Computed values

## zinc-blende CdSe (F-43m), +2.4% biaxial strain in the (110) plane
SCAN results
effective mass of electrons: 0.08 m_e
observed: CdSe (F-43m): electron mass 0.119 m_e (film, doped, 10.5 nm, 4.2 K, cyclotron resonance)

## C2N2S (Pbca), +3% biaxial strain in the (100) plane
r²SCAN+D3(BJ) results
effective mass of electrons: 1.73 m_e

## ScAl3S4F4 (P3m1), on the lattice of Al3GaS4F4
LDA results
effective mass of electrons: 0.97 m_e

## C5H13N3O3 (P-1, No. 2), +2% biaxial strain in the (001) plane
HSE06+D3(BJ) results
remark: doubtful
effective mass of electrons: 5.89 m_e

## C32H22CuN8O4S4 (P1, No. 1), at 4 GPa
r²SCAN+D3(BJ) results
effective mass of electrons: 2.28 m_e

## foordite Nb2SnO6, -3.6% uniaxial strain along [100], other dimensions held
GGA-PBEsol results
remark: doubtful
effective mass of electrons: 1.27 m_e

## TiSOCl6 (P-1, No. 2), -3% biaxial strain in the (001) plane, other dimensions held
SOGGA11 results
effective mass of electrons: 2.96 m_e

## BaIn2O4 (I4/mmm)
PBEsol+D3(BJ) results
effective mass of electrons: 0.23 m_e

## C8H6N2O2S4 (P-1, No. 2), at 1.5 GPa
BEEF-vdW results
effective mass of electrons: 0.83 m_e

## Mg2CdZnSe4 (I-42m)
LDA results
effective mass of electrons: 0.13 m_e

## BiAlO3 (C2/m, No. 12), +2% biaxial strain in the (001) plane
r²SCAN+D3(BJ) results
effective mass of electrons: 0.75 m_e

## Ag2BeSiS4 (P1, No. 1)
GGA-PBEsol results
effective mass of electrons: 0.30 m_e

## Ca3WO6 (P21/c), -1.2% uniaxial strain along [100]
r²SCAN results
effective mass of electrons: 1.18 m_e

## 2H-WSe2 (P63/mmc), +1.12% shear strain between [1-100] and [11-20]
mTASK results
remark: doubtful
effective mass of electrons: 0.55 m_e

## YBO3 (R-3c, No. 167)
r²SCAN results
effective mass of electrons: 1.13 m_e

## PS3F (Pc, No. 7), +3.6% biaxial strain in the (100) plane
rev-vdW-DF2 results
effective mass of electrons: 1.25 m_e